Computed values

Compound	Symmetry	observed	Theory	Remark	Result
SrInSiH	P3m1	-	r2SCANh	-	net spin moment 0.00 μB per atom
Bi2 Br1 O4 Pr1	P4/mmm, tetragonal	-	r2SCAN+rVV10	4f moments left out	net spin moment 0.00 μB per atom
NaZnH3	C2/c	-	r2SCAN	-	bulk modulus B_0 23 GPa
Zr3Nb2Bi3	P63/mcm	-	r2SCAN	-	net spin moment 0.00 μB per atom
K2 Mg4 Sb2 Sn1	I4/mmm, tetragonal	-	PBE	-	formation energy from the elements -0.47 eV per atom
Ag1 Cu3 S5	R3m, rhombohedral	-	r2SCAN	-	formation energy from the elements -0.18 eV per atom
Hf3 Lu4 O12	P-1, triclinic	-	r2SCAN with spin-orbit coupling	-	spin splitting at the top of the valence band with the r2SCAN meta-GGA 0.000 meV; Rashba parameter at the VBM (r2SCAN) 0.00 eV Å; CBM spin splitting (r2SCAN) 0.000 meV; Rashba parameter at the conduction band minimum (r2SCAN) 0.00 eV Å; valley splitting at the valence band maximum (r2SCAN) 0.000 meV
Ca1 Ni1 O6 Te2	C2/c, monoclinic	-	r2SCAN+U	-	density ρ 4.60 g/cm³; formation energy ΔE_cp relative to the most competing phases 31 meV per atom
Os2CrGe	Fm-3m	-	r2SCAN	-	V/N 13.5 Å3/atom
β-lithium nitride	-	Li3N (phase not stated): density 1.27 g/cm³ (hexagonal)	r2SCAN+rVV10	-	density ρ 1.73 g/cm³; formation energy ΔE_cp relative to the most competing phases -246 meV per atom; cohesive energy (E_coh) 2.88 eV per atom
K2CuNiCl6	P21/c	-	HSE06+D3	-	theoretical E_g^dir 2.59 eV; density ρ 3.11 g/cm³
NaYZrS4	Imma	-	r2SCAN	-	net spin moment 0.00 μB per atom
orthorhombic perovskite lanthanum chromite	-	ordered moment 2.8 μB (for Cr, give or take 0.2)	r2SCAN	-	maximum local moment m_max 2.33 μB; saturation magnetization 0.00 T; energy advantage of parallel spin alignment over the best alternative arrangement -80 meV per magnetic atom
InSBr (indium sulfide bromide)	P2_1/m, monoclinic	-	GW (G0W0 from r2SCAN)	-	theoretical bandgap energy 3.29 eV
BaNi2F6	Fm-3m	-	PBE	-	maximum local moment m_max 1.55 μB; saturation magnetization 0.00 T; energy advantage of parallel spin alignment over the best alternative arrangement -198 meV per magnetic atom
Au1 O6 Ra2 Y1	Fm-3m, cubic	-	r2SCAN	-	theoretical bandgap energy 1.96 eV
PbNi3O6	C2/m	-	r2SCAN	-	theoretical bandgap energy 0.34 eV
Cl1 N9 O31 Zn5	P1, triclinic	-	HSE06	-	theoretical bandgap energy 4.48 eV
KO3 (potassium ozonide)	I4/mcm, tetragonal	-	r2SCAN	-	maximum local moment m_max 0.30 μB; saturation magnetization 0.00 T; energy advantage of parallel spin alignment over the best alternative arrangement -2 meV per magnetic atom
LiHF2 (lithium bifluoride)	R-3m, rhombohedral	-	HSE06	-	theoretical E_g^dir 10.72 eV
Ir1 W3	P6_3/mmc, hexagonal	-	r2SCAN	-	V/N 15.5 Å3/atom
O9 Os2 Rb2	R-3m, rhombohedral	-	r2SCAN	-	density ρ 4.31 g/cm³; formation energy ΔE_cp relative to the most competing phases 111 meV per atom; cohesive energy (E_coh) 4.53 eV per atom
Lu2BiOF7	P1	-	HSE06	-	net spin moment 0.00 μB per atom
FeRhF6	R-3	-	r2SCAN+U fit to orders, mean field	-	mean-field Curie temperature from energy mapping 29 K